According to r²SCAN, Ni3Cu4Ge2 (#189) has a shear modulus of 54.5 GPa, a Young's modulus of 148 GPa, a Poisson ratio of 0.36, a density of 9.04 g/cm³, a hydrostatic bulk modulus of 171 GPa and a universal anisotropy index of 0.06.
At the r²SCAN+rVV10 level, BaPtAs2 (P2/m) shows a shear modulus of 31.5 GPa, a Young's modulus of 81.4 GPa, a Poisson ratio of 0.29, a density of 8.01 g/cm³, a hydrostatic bulk modulus of 58.8 GPa and a universal anisotropy index of 4.0.
At the r²SCAN level, BiCuW2O8 (P-1) shows a shear modulus of 45.3 GPa, a Young's modulus of 117 GPa, a Poisson ratio of 0.29, a density of 7.98 g/cm³, a hydrostatic bulk modulus of 79.8 GPa and a universal anisotropy index of 1.3.
According to r²SCAN, Rh2CrGe (#139) has a shear modulus of 97.3 GPa, a Young's modulus of 253 GPa, a Poisson ratio of 0.30, a density of 10.1 g/cm³, a hydrostatic bulk modulus of 212 GPa and a universal anisotropy index of 0.61.
At the r²SCAN level, Mo12NiSi3 (Pmmm) shows a shear modulus of 139 GPa, a Young's modulus of 354 GPa, a Poisson ratio of 0.28, a density of 9.26 g/cm³, a hydrostatic bulk modulus of 265 GPa and a universal anisotropy index of 0.22.
At the r²SCAN level, Y2Cr4Al3C3 (#15) shows a shear modulus of 104 GPa, a Young's modulus of 244 GPa, a Poisson ratio of 0.18, a density of 5.04 g/cm³, a hydrostatic bulk modulus of 126 GPa and a universal anisotropy index of 0.05.
At the r²SCAN level, Ba3Cu2 (#164) shows a shear modulus of 9.9 GPa, a Young's modulus of 25.4 GPa, a Poisson ratio of 0.28, a density of 4.93 g/cm³, a hydrostatic bulk modulus of 19.2 GPa and a universal anisotropy index of 1.7.
At the r²SCAN+rVV10 level, Nb3S4 (#164) shows a shear modulus of 47.3 GPa, a Young's modulus of 118 GPa, a Poisson ratio of 0.25, a density of 5.64 g/cm³, a hydrostatic bulk modulus of 66.7 GPa and a universal anisotropy index of 2.5.
At the r²SCAN+rVV10 level, GeAsSe (#52) shows a shear modulus of 17.2 GPa, a Young's modulus of 42.8 GPa, a Poisson ratio of 0.24, a density of 4.88 g/cm³, a hydrostatic bulk modulus of 22.3 GPa and a universal anisotropy index of 2.9. Measurements on it find a density of 5.03 g/cm³ (X-ray density, X-ray diffraction).
According to r²SCAN+rVV10, SrTa3Se6 (#193) has a shear modulus of 37.2 GPa, a Young's modulus of 92.9 GPa, a Poisson ratio of 0.25, a density of 7.49 g/cm³, a hydrostatic bulk modulus of 59.2 GPa and a universal anisotropy index of 0.73.
According to r²SCAN, La8Si5Sb (I-4) has a shear modulus of 29.3 GPa, a Young's modulus of 74.1 GPa, a Poisson ratio of 0.27, a density of 5.47 g/cm³, a hydrostatic bulk modulus of 52.6 GPa and a universal anisotropy index of 0.15.
According to r²SCAN+rVV10, Ba2Ca2SbAsO (#107) has a shear modulus of 31.3 GPa, a Young's modulus of 77.1 GPa, a Poisson ratio of 0.23, a density of 4.75 g/cm³, a hydrostatic bulk modulus of 47.4 GPa and a universal anisotropy index of 0.58.
At the r²SCAN level, YSc3Rh4 (#166) shows a shear modulus of 50.9 GPa, a Young's modulus of 136 GPa, a Poisson ratio of 0.34, a density of 7.58 g/cm³, a hydrostatic bulk modulus of 139 GPa and a universal anisotropy index of 0.01.
According to r²SCAN, La2Pd2SbP (#187) has a shear modulus of 34.5 GPa, a Young's modulus of 92.2 GPa, a Poisson ratio of 0.34, a density of 7.59 g/cm³, a hydrostatic bulk modulus of 89.9 GPa and a universal anisotropy index of 0.15.
According to r²SCAN, SrY8 (Fmmm) has a shear modulus of 17.6 GPa, a Young's modulus of 45.1 GPa, a Poisson ratio of 0.28, a density of 4.18 g/cm³, a hydrostatic bulk modulus of 34.5 GPa and a universal anisotropy index of 2.9.
At the r²SCAN+rVV10 level, La5AlTe4 (#87) shows a shear modulus of 29.0 GPa, a Young's modulus of 74.0 GPa, a Poisson ratio of 0.28, a density of 6.05 g/cm³, a hydrostatic bulk modulus of 55.7 GPa and a universal anisotropy index of 2.7.
At the r²SCAN level, MoMnIrSi (#216) shows a shear modulus of 115 GPa, a Young's modulus of 297 GPa, a Poisson ratio of 0.29, a density of 11.5 g/cm³, a hydrostatic bulk modulus of 238 GPa and a universal anisotropy index of 0.07.
According to r²SCAN, Zn3TeO6 (R-3) has a shear modulus of 39.2 GPa, a Young's modulus of 107 GPa, a Poisson ratio of 0.37, a density of 6.22 g/cm³, a hydrostatic bulk modulus of 137 GPa and a universal anisotropy index of 5.4.
According to r²SCAN, K2Zr(BO3)2 (#166) has a shear modulus of 40.4 GPa, a Young's modulus of 103 GPa, a Poisson ratio of 0.28, a density of 3.37 g/cm³, a hydrostatic bulk modulus of 62.5 GPa and a universal anisotropy index of 5.0.
At the r²SCAN level, CaAg6O8 (#225) shows a shear modulus of 23.3 GPa, a Young's modulus of 65.2 GPa, a Poisson ratio of 0.40, a density of 5.56 g/cm³, a hydrostatic bulk modulus of 110 GPa and a universal anisotropy index of 0.09.
At the r²SCAN level, LaNiRu2Ga4 (R-3m) shows a shear modulus of 54.7 GPa, a Young's modulus of 143 GPa, a Poisson ratio of 0.31, a density of 8.33 g/cm³, a hydrostatic bulk modulus of 120 GPa and a universal anisotropy index of 0.92.
According to r²SCAN, Sr3ZnPtO6 (#167) has a shear modulus of 60.0 GPa, a Young's modulus of 154 GPa, a Poisson ratio of 0.29, a density of 6.87 g/cm³, a hydrostatic bulk modulus of 121 GPa and a universal anisotropy index of 0.18.
At the r²SCAN+U level, Bi2Fe4O9 (Pbam) shows a shear modulus of 45.3 GPa, a Young's modulus of 116 GPa, a Poisson ratio of 0.28, a density of 6.36 g/cm³, a hydrostatic bulk modulus of 87.0 GPa and a universal anisotropy index of 0.52. Experimentally, it has a density of 6.51 g/cm³ (orthorhombic, ceramic) and a bulk modulus of 74 GPa (X-ray diffraction in a diamond anvil cell).
At the r²SCAN level, MgSiF6 (#148) shows a shear modulus of 44.7 GPa, a Young's modulus of 91.9 GPa, a Poisson ratio of 0.03, a density of 3.08 g/cm³, a hydrostatic bulk modulus of 27.3 GPa and a universal anisotropy index of 2.5.
At the r²SCAN level, HfZr5N6 (#12) shows a shear modulus of 157 GPa, a Young's modulus of 394 GPa, a Poisson ratio of 0.25, a density of 8.30 g/cm³, a hydrostatic bulk modulus of 266 GPa and a universal anisotropy index of 0.40.
According to r²SCAN, BiInO3 (#15) has a shear modulus of 44.6 GPa, a Young's modulus of 114 GPa, a Poisson ratio of 0.28, a density of 8.43 g/cm³, a hydrostatic bulk modulus of 81.8 GPa and a universal anisotropy index of 0.33.
According to r²SCAN, Y6Ni2Al (#71) has a shear modulus of 26.0 GPa, a Young's modulus of 68.1 GPa, a Poisson ratio of 0.31, a density of 4.98 g/cm³, a hydrostatic bulk modulus of 59.8 GPa and a universal anisotropy index of 0.20.
At the r²SCAN level, CrB-type YGe shows a shear modulus of 59.7 GPa, a Young's modulus of 145 GPa, a Poisson ratio of 0.22, a density of 5.90 g/cm³, a hydrostatic bulk modulus of 84.8 GPa and a universal anisotropy index of 0.72.
According to r²SCAN, EuRu2P2 (#139) has a shear modulus of 60.5 GPa, a Young's modulus of 148 GPa, a Poisson ratio of 0.23, a density of 7.92 g/cm³, a hydrostatic bulk modulus of 67.3 GPa and a universal anisotropy index of 2.8.
At the r²SCAN level, AgAu2 (#71) shows a shear modulus of 26.9 GPa, a Young's modulus of 75.8 GPa, a Poisson ratio of 0.41, a density of 15.9 g/cm³, a hydrostatic bulk modulus of 136 GPa and a universal anisotropy index of 1.0.
At the r²SCAN level, Ca2Ni6SiC (#166) shows a shear modulus of 55.1 GPa, a Young's modulus of 146 GPa, a Poisson ratio of 0.32, a density of 5.77 g/cm³, a hydrostatic bulk modulus of 138 GPa and a universal anisotropy index of 0.52.
At the r²SCAN level, ReN2 (#14) shows a shear modulus of 270 GPa, a Young's modulus of 664 GPa, a Poisson ratio of 0.23, a density of 13.3 g/cm³, a hydrostatic bulk modulus of 405 GPa and a universal anisotropy index of 0.13.